Task: estimate the PET-MAD-S 1.6+D3(BJ) (machine-learned potential) result for skippenite (Bi2Se2Te) (+0.8% uniaxial strain along [11-20]).
Answer: V/N 30.8 Å^3/atom
In experiments on unstrained Bi2Se2Te (R-3m), the volume is 29.43 Å³/atom (diffraction).

Task: estimate the DFT (PBE) result for ZrCo3B3C [No. 176].
Answer: V/N 9.0 Å^3/atom

Q: What does MACE-MPA-0+D3(BJ) (machine-learned potential) give for Ga3AlO6 [No. 146]?
A: The V/N is 9.5 Å^3/atom.

Task: estimate the SevenNet-0 (machine-learned potential) result for wurtzite GaSb (-0.5% uniaxial strain along [11-20]).
Answer: V/N 30.0 Å^3/atom

Task: estimate the DFT (PBEsol) result for Ta2W2Mo [No. 42].
Answer: V/N 16.3 Å^3/atom

Task: estimate the PET-MAD-S 1.6 (machine-learned potential) result for TaNbN2 [No. 156] (+1% uniaxial strain along [11-20]).
Answer: V/N 10.7 Å^3/atom

Task: estimate the PET-OMAD-S (machine-learned potential) result for Ir.
Answer: V/N 14.0 Å^3/atom
Experiment gives it a volume of 14.15 Å³/atom (diffraction).

Q: What does PET-MAD-S 1.6 (machine-learned potential) give for Hf2Zr3SiCN3 [No. 44]?
A: The V/N is 13.6 Å^3/atom.

Task: estimate the DFT (PBEsol) result for Ba4P2FCl [No. 12] (+0.5% biaxial strain in the (010) plane).
Answer: V/N 31.8 Å^3/atom

Q: What does AM05 give for Au?
A: The V/N is 16.9 Å^3/atom.
In experiments on it, the volume is 16.96 Å³/atom (diffraction).

Q: What does PET-OMat-S (machine-learned potential) give for Hf2Ti7 [Amm2]?
A: The V/N is 18.3 Å^3/atom.

Q: What does DFT (PBE) give for Ge3N4 [No. 220]?
A: The V/N is 11.8 Å^3/atom.

Task: estimate the DFT (PBE) result for CdInAlO4 [No. 74] (+2.4% biaxial strain in the (001) plane).
Answer: V/N 12.8 Å^3/atom

Task: estimate the PET-OMAD-S (machine-learned potential) result for β-quartz GeO2.
Answer: V/N 16.4 Å^3/atom
Measurements on GeO2 (P42/mnm) find a volume of 9.21 Å³/atom (diffraction).

Q: What does revPBE give for TiCoCuAl [No. 47]?
A: The V/N is 13.4 Å^3/atom.

Q: What does DFT (PBEsol) give for cubic perovskite CaTiO3?
A: The V/N is 11.4 Å^3/atom.
Measurements on CaTiO3 (Pnma) find a volume of 11.18 Å³/atom (diffraction).

Q: What does PBE+D3(BJ) give for Te3O4 [No. 47]?
A: The V/N is 21.6 Å^3/atom.

Q: What does PET-MAD-S 1.6 (machine-learned potential) give for NaLiHgTe2 [No. 115]?
A: The V/N is 30.6 Å^3/atom.

Task: estimate the PET-OMat-S (machine-learned potential) result for ScGaTa2O8 [No. 44] (at 2.5 GPa).
Answer: V/N 11.6 Å^3/atom

Task: estimate the DFT (PBEsol) result for Mo3CrN4 [C2/m] (at 5 GPa).
Answer: V/N 9.2 Å^3/atom

Q: What does rigid-ion Morse (force field) give for GeSi2O6 [No. 21] (-0.8% uniaxial strain along [100])?
A: The V/N is 14.8 Å^3/atom.

Task: estimate the DFT-LDA result for Te [No. 12].
Answer: V/N 31.4 Å^3/atom
When Te (P3121) is measured, the volume is 33.99 Å³/atom (diffraction).

Task: estimate the MS2 result for rock-salt VC.
Answer: V/N 8.9 Å^3/atom
Measurements on it find a volume of 9.14 Å³/atom (diffraction).

Task: estimate the DFT (PBE) result for KNaSbNbO6 [F-43m] (+1.5% biaxial strain in the (110) plane).
Answer: V/N 13.0 Å^3/atom

Task: estimate the SevenNet-l3i5 (machine-learned potential) result for CdZn5OTe5 [No. 156].
Answer: V/N 27.8 Å^3/atom

Task: estimate the r2SCAN meta-GGA result for BiNbTe4 [Imma].
Answer: V/N 34.6 Å^3/atom

Q: What does DFT-LDA give for 2H-WS2?
A: The V/N is 17.1 Å^3/atom.
When it is measured, the volume is 17.68 Å³/atom (diffraction).

Q: What does PET-OMat-S (machine-learned potential) give for cubic perovskite BaTiO3?
A: The V/N is 13.1 Å^3/atom.
Experiment gives it a volume of 12.86 Å³/atom (diffraction).

Q: What does DFT (PBE) give for Ta2O5 [No. 139]?
A: The V/N is 18.8 Å^3/atom.
Measurements on Ta2O5 (Pmmm) find a volume of 12.73 Å³/atom (diffraction).

Q: What does MACE-MPA-0 (machine-learned potential) give for Ga2PAs [No. 156]?
A: The V/N is 22.3 Å^3/atom.

Task: estimate the PET-OMAD-S (machine-learned potential) result for Pt8GeSi3 [P2/m] (-0.5% biaxial strain in the (001) plane).
Answer: V/N 15.5 Å^3/atom

Task: estimate the PET-MAD-S 1.6 (machine-learned potential) result for marcasite-type RuSb2.
Answer: V/N 21.6 Å^3/atom
As measured, RuSb2 (Pnnm) has a volume of 21.05 Å³/atom (diffraction).